Simulation summary

At the PBEsol0 level, AlB2N3 (Cm) (-1% biaxial strain parallel to (001)) shows a computed electronic band gap of 4.66 eV.

At the PET-MAD-S 1.6 (machine-learned potential) level, HfTi2Al4 (I4/mmm) shows a heat of formation of -0.43 eV atom⁻¹.

According to HSE06, Ga2Al4AsSb5 (P3m1) has a computed electronic band gap of 0.92 eV.

According to TM, NbCu4 (I4/m) has a V/N of 12.7 Å3/atom.

At the r2SCAN+SOC level, MnAu2Ga (Fm-3m) shows a DOS near EF (about ±0.2 eV) of 0.364 states/eV per atom, a maximum local spin moment of 4.141 μB and a magnitude of the largest atomic orbital magnetic moment of 0.013 μB.

According to rVV10, SnZr3SeTe7 (Pm) has a wavenumber of the lowest-lying optical phonon at the Brillouin zone centre (negative if imaginary) of 19.70 cm-1.

Experiment gives CuGaSe2 (I-42d) a highest zone-centre phonon of 257 cm⁻¹ (polarised infrared reflectivity). At the HSEsol level, copper gallium diselenide (P3m1) (remark: without LO-TO splitting) shows a highest Γ-point phonon frequency of 304 cm-1.

At the PBEsol level, Cu2NiPbO4 (P2/m) (using the Cu2NiSnO4 cell parameters) shows a wavenumber of the lowest-lying optical phonon at the Brillouin zone centre (negative if imaginary) of 39.18 cm-1.